DFT results

monoclinic Mg5S3Se2 (Cm); DFT (PBEsol) (remark: without LO-TO splitting); top zone-centre optical mode 359 1/cm
monoclinic CuAlTe2 (copper aluminum telluride) (Pm), at 2 GPa; HSE06+D3 (remark: doubtful); V/N 24.4 Å^3/atom
tetragonal intermetallic Ca3Li2Al (P4/mmm); HSE06 hybrid DFT; calculated electronic band gap 0.00 eV
monoclinic Pd3Ag2AuO6 (palladium silver gold oxide) (P2/m); r2SCAN meta-GGA (remark: without LO-TO splitting); top zone-centre optical mode 605 1/cm
galena (PbS) (Fm-3m), -0.5% uniaxial strain along [110]; r2SCAN meta-GGA; calculated electronic band gap 0.65 eV [measured: unstrained PbS (Fm-3m): band gap = 0.41 eV (bulk)]
cubic intermetallic NbMnRuIr (F-43m); LAK; magnetic moment 1.22 μ_B/atom
tetragonal intermetallic TiCr5Ga2 (P-4m2); HSE06 hybrid DFT; calculated electronic band gap 0.00 eV
cubic Cs2NaAlBr6 (cesium sodium aluminum bromide) (Fm-3m); r²SCAN+D3(BJ)-ATM; static dielectric constant 7.1
rhombohedral C2SiTi (R3m); r²SCAN+D3(BJ); E_form -0.28 eV/atom
Zr2WC2 (R3m), on the lattice of Ti2WC2; rVV10; N(E) within ~0.2 eV of EF 0.501 states/eV per atom
tetragonal RuO4 (ruthenium oxide) (I-42m), at 1.5 GPa; vdW-DF-C09 (remark: without LO-TO splitting); top zone-centre optical mode 957 1/cm
hexagonal Sc2SeTe (P-6m2); r2SCAN meta-GGA; unit-cell edge length a 3.956 Å; cell parameter along the c axis 6.817 Å; ρ 5.330 g cm⁻³; average nearest-neighbour interatomic distance 2.816 Å; minimum first-shell distance around Se 2.781 Å; longest center-to-vertex distance in the Se coordination polyhedron 2.781 Å
tetragonal intermetallic RuPt3 (I4/mmm), on the lattice of RuIr3; r2SCAN meta-GGA; average nearest-neighbour interatomic distance 2.706 Å; mean bond length between the Pt site and its 12 nearest neighbours 2.706 Å
hexagonal NaO (sodium oxide) (P63/mmc), at 4.5 GPa; mBEEF; V/N 11.4 Å^3/atom [measured: NaO (P-62m) at ambient pressure: volume = 12.40 Å³/atom (diffraction)]
tetragonal SeTeZn2 (P4/mmm); DFT (PBEsol); lowest ω_opt(Γ) (< 0 if imaginary) -64.11 1/cm
rhombohedral CsNa2BiF6 (cesium sodium bismuth fluoride) (R3); HISS+SOC; electron band mass 1.54 mₑ
MgCd2Be2Te5 (I-4m2), +1.12% shear strain between [001] and [110]; DFT (PBEsol); energy difference ΔE with respect to the unstrained lattice 0.239 meV per atom; shearing stress 0.238 GPa
tetragonal intermetallic ZrNbFe2 (P4/mmm); HSE06 hybrid DFT; calculated electronic band gap 0.00 eV
tetragonal Al3As2N (I-4m2), +3% biaxial strain in the (001) plane; evGW0@r²SCAN; calculated electronic band gap 1.67 eV
tetragonal B2GaInN4 (I-42m), at 1.5 GPa; DFT (PBEsol); lowest ω_opt(Γ) (< 0 if imaginary) 206.1 1/cm; mean κ_lat (T = 300 K) 40.06 W/m·K; lattice thermal conductivity perpendicular to the c axis at 300 K 40.53 W/m·K; c-axis phonon thermal conductivity κph at T = 300 K 39.11 W/m·K; lattice thermal conductivity (κxx + κyy + κzz)/3 at 300 K with one isotope per element 40.83 W/m·K
trigonal MgYAlGe2 (magnesium yttrium aluminum germanide) (P3m1); DFT-LDA; E_form -0.51 eV/atom
ilmenite NaNbO3, -2% biaxial strain in the (0001) plane; HSE06 hybrid DFT; calculated minimum vertical band gap 5.754 eV [measured: unstrained NaNbO3 (Pbcm): smallest direct gap = 4.45 eV (295 K, spectroscopic ellipsometry)]
monoclinic YSc3O8 (yttrium scandium oxide) (Cm), -1.6% biaxial strain in the (010) plane; r²SCAN+D3(BJ)-ATM; relative permittivity εr (electronic contribution, averaged over directions) 4.341; static refractive index n(0) averaged over directions 2.083
Nb4Rh4Sn3Sb (P-43m), -0.5% biaxial strain in the (111) plane; r2SCAN meta-GGA; N(E) within ~0.4 eV of EF 0.872 states/eV per atom; energy difference ΔE with respect to the unstrained lattice 0.784 meV per atom; mean biaxial stress (tension positive) -1.317 GPa
rhombohedral HgSe3TeZn3 (R3m); HSE12; calculated electronic band gap 1.36 eV
trigonal Hg3Mg3Se5Te (P3m1); PET-OMAD-S (machine-learned potential); modulus of rigidity (Hill average) 12.50 GPa; Hill Young's modulus EH 34.34 GPa; second-order elastic constant C11 63.04 GPa; second-order elastic constant C12 41.03 GPa; second-order elastic constant C13 32.98 GPa; second-order elastic constant C33 67.13 GPa
RbScHgBr6 (P312); MACE-MPA-0 (machine-learned potential); modulus of rigidity (Hill average) 3.77 GPa; Hill Young's modulus EH 10.05 GPa; second-order elastic constant C11 24.60 GPa; second-order elastic constant C12 13.61 GPa; second-order elastic constant C13 6.29 GPa; second-order elastic constant C33 8.06 GPa
orthorhombic intermetallic La2YTi (Pmmm), on the lattice of La2YSc; rev-vdW-DF2 (remark: doubtful); average electron speed at the Fermi level 2.311 10⁵ m/s
AgAl2O3I (Cm); r2SCAN meta-GGA (remark: without LO-TO splitting); top zone-centre optical mode 888 1/cm
tetragonal intermetallic MoCu2 (I4/mmm); optB88-vdW; V/N 13.2 Å^3/atom
LiTiRhGe (F-43m); MS1 (remark: doubtful); electron band mass 0.87 mₑ
MoAs2 (C2/m); DFT-LDA; lowest ω_opt(Γ) (< 0 if imaginary) 142.1 1/cm